Simulation summary

Formula & Symmetry & Case & Method & Remark & Result & measured \\
\hline
β-KrF$_{2}$ & - & under an applied pressure of 3 GPa & r2SCAN+D3(BJ) & - & atomic volume 17.3 Å3/atom & - \\
CdB$_{2}$O$_{4}$ & I4/m & -1.2% uniaxial strain parallel to [001] & rev-vdW-DF2 & - & electron effective mass m* 0.61 mₑ & - \\
rubidium zinc indium chloride (RbZnInCl$_{6}$) & P312 & - & PBEsol+D3 & - & elastic constant C$_{33}$ 15.45 GPa; elastic constant C$_{44}$ 8.78 GPa; Poisson's ratio from the Hill-averaged bulk and shear moduli 0.339; v$_{L}$ (polycrystal) 3.044 km/s; polycrystalline transverse sound velocity 1.502 km/s; Debye temperature derived from elastic moduli 164.8 K & - \\
scandium gallium aluminum nitride (Sc$_{3}$GaAl$_{3}$N$_{7}$) & R3m & -1% uniaxial strain parallel to [1-100] & HSE06 hybrid DFT & - & computed electronic band gap 2.17 eV & - \\
strontium lead tin oxide (SrPbSn$_{2}$O$_{6}$) & I-42m & +3% equibiaxial strain in (100), other strain components zero & WC & - & directionally averaged hole effective mass (harmonic mean) 1.393 mₑ & - \\
tetrataenite (NiFe) & - & [001], [110] shear strain component = +2.25% & DFT (PBEsol) & - & electronic density of states near the Fermi level (within about 0.2 eV) 0.638 states/eV per atom; mean Fermi velocity ⟨v$_{F}$⟩ 4.482 10⁵ m/s; spin polarization around the Fermi energy -29.84 %; largest atomic spin magnetic moment 2.522 μ_B; strain energy 2.411 meV/atom; shear stress τ 3.198 GPa & unstrained Fe0.5Ni0.5 (alloy, Fm-3m): ordered moment = 2.6 μB (for Fe, neutron diffraction and magnetometry) \\
ordered Co$_{3}$Al$_{2.5}$Ga$_{1.5}$ & Pm & Pm ordered phase, 75% dissimilar pairs & r2SCAN+rVV10 & doubtful: it includes the strain energy of another functional's geometry & formation energy -0.33 eV/atom & - \\
LaNiO6Br & P312 & spins parallel & revPBE0 & - & largest atomic spin magnetic moment 1.684 μ_B & - \\
manganese oxide (Mn$_{2}$O$_{3}$) & R-3 & -3% equibiaxial strain in (0001), other strain components zero & r2SCAN meta-GGA & without LO-TO splitting & highest Γ-point phonon frequency 663 cm^-1 & - \\
PtN2 & Pa-3 & +0.5% uniaxial strain along [001] & HSE06 hybrid DFT & - & atomic volume 9.2 Å3/atom & - \\
yttrium indium oxide (Y$_{6}$In$_{2}$O) & Fm-3m & - & r2SCAN meta-GGA & - & compression modulus 65 GPa & - \\
BeCN2 & I-42d & - & BEEF-vdW & - & compression modulus 102 GPa & - \\
Li$_{3}$MoO$_{3}$H$_{3}$ & R3 & - & WC & doubtful: it includes the strain energy of another functional's geometry & formation energy -1.27 eV/atom & - \\
W3Ta7 & C2/m & on the lattice of Nb3Ta7 & DFT-LDA & - & computed electronic band gap 0.00 eV & - \\
lead tin oxide (PbSnO$_{3}$) & R-3 & - & DFT (PBEsol) & - & atomic volume 16.7 Å3/atom & PbSnO3 (Fd-3m): volume = 15.39 Å³/atom (diffraction) \\
ZnSiO$_{3}$ & Pnma & - & DFT (PBEsol) & - & ε$_{s}$ 19.6 & - \\